Computed values

compound	space group	case	functional	remark	result	experimental value
γ′-TaCo3	-	-	PBEsol	-	volume 11.5 Å³ per atom	volume 12.36 Å³/atom (diffraction)
AuCd2InS4	I-42m	-	PBEsol	-	volume 24.2 Å³ per atom	-
Cs2TaBr6	Fm-3m	-	PET-MAD-S 1.6 (machine-learned potential)	-	formation energy -1.67 eV per atom	-
Pb3ZrTi2O9	Pm	uniaxially strained by +0.8% along [001]	r²SCAN	-	theoretical smallest direct gap 2.619 eV	-
Lu3Ru2Zn4	C2/m	-	HSE06	-	volume 18.6 Å³ per atom	-
Mn2FePt9	P-3m1	-	PET-OMat-S (machine-learned potential)	-	shear modulus (Hill average) 76.15 GPa; Young's modulus (Hill average) 202.3 GPa; elastic constant C11 315.8 GPa; elastic constant C12 145.7 GPa; elastic constant C13 128.1 GPa; elastic constant C33 332.6 GPa	-
C6H7NS3	P2_1/m	-	r²SCAN	doubtful	hole mass (harmonic mean over directions) 1.897 m_e	-
KLi3Ta4O12	Im-3	-	vdW-DF-cx	doubtful	electron effective mass 0.49 electron masses	-
Cd3HgSe2Te2	Amm2	-	AM05	doubtful: it includes the strain energy of another functional's geometry	formation energy -0.39 eV per atom	-
Ni6CuAgGa4	I4/mmm	(100) in-plane biaxial strain of +3%	r²SCAN	-	volume 12.5 Å³ per atom	-
WMoC	Pca2_1	-	r2SCAN+rVV10	-	density of states within about 0.4 eV of the Fermi level 0.500 states/eV per atom	-
NaBiAg2Cl6	R3	under 6 GPa pressure	r2SCAN+rVV10	doubtful	hole mass (harmonic mean over directions) 3.829 m_e	-